Q: What does PBE+D3(BJ) give for ordered SnSe1.25Te0.75 (space group Cm, #8) (fixed W4Se5Te3 cell)?
A: The density of states within about 0.4 eV of the Fermi energy is 0.528 states/eV per atom.

Task: estimate the LDA result for Mn2Fe3Ni7 (space group Fmmm) (+1% biaxial strain in the (001) plane, other dimensions held).
Answer: density of states within about 0.4 eV of the Fermi energy 1.245 states/eV per atom, spin polarisation in the vicinity of the Fermi level -2.63 % and highest spin moment of any atom 2.547 Bohr magnetons

Q: What does PBE+D4 give for In3Au5O4 (space group C2/m, #12)?
A: The density of states within about 0.4 eV of the Fermi energy is 0.176 states/eV per atom.

Q: What does GFN1-xTB (tight binding) give for InB7P8 (space group Pmm2, #25)?
A: The density of states within about 0.4 eV of the Fermi energy is 0.102 states/eV per atom.

Task: estimate the r2SCAN result for Ge3BiGaTe6 (space group R3m) (remark: doubtful: the average over energy may be far from the value at the Fermi level itself, and can even change the other way).
Answer: density of states within about 0.4 eV of the Fermi energy 0.328 states/eV per atom

As measured, FeSn2 (I4/mcm) has an ordered moment of 1.7 μB (for Fe, at 5 K).
Task: estimate the WC result for CuAl2-type iron distannide (ferromagnetic order).
Answer: density of states within about 0.4 eV of the Fermi energy 0.618 states/eV per atom, spin polarisation in the vicinity of the Fermi level -32.05 % and highest spin moment of any atom 1.499 Bohr magnetons

Q: What does LDA give for Ge2As2Te5 (space group P-3m1, #164) (P-3m1 configuration, 43% heteroatomic pairs)?
A: The density of states within about 0.4 eV of the Fermi energy is 0.167 states/eV per atom.

Q: What does PBE give for HfSi5C4Ge2 (space group Pmm2) (-1.6% biaxial strain in the (100) plane)?
A: The density of states within about 0.4 eV of the Fermi energy is 0.182 states/eV per atom and the mean biaxial stress (tension positive) is -4.393 GPa.